Computed values

DFT-r2SCAN predicts that Ca7O8Sn in R3m (spin-restricted) has a volume of 14.2 Å³/atom.
DFT-r2SCAN predicts that Rh2Se4Sr in P21/m has a volume of 24.2 Å³/atom.
DFT-HSE06 gives ordered Mg0.5Zn0.5Se in I-42d a volume of 24.8 Å³/atom.
r²SCAN+rVV10 predicts that BiOS in P-1 has a volume of 19.5 Å³/atom.
DFT-r2SCAN predicts that LiSm2Te5Y in C2/c has a volume of 33.6 Å³/atom.
DFT-r2SCAN predicts that ZrNH in F-43m has a volume of 10.5 Å³/atom.
r²SCAN+rVV10 predicts that Bi2IrTe5 in R-3m has a volume of 31.0 Å³/atom.
DFT-r2SCAN predicts that Nb3Mn in Cmmm has a volume of 17.1 Å³/atom.
As measured, B2Na4O5 (C2/c) has a volume of 11.42 Å³/atom (diffraction). DFT-r2SCAN gives B2Na4O5 in C2/c a volume of 11.2 Å³/atom.
DFT-r2SCAN gives Pd3B2 in Pbcn a volume of 11.9 Å³/atom.
r²SCAN+U predicts that La2MnO6Sr in P21/c has a volume of 13.7 Å³/atom.
r²SCAN+rVV10 predicts that MoSe4Ta in Pmmn (spin-restricted) has a volume of 21.4 Å³/atom.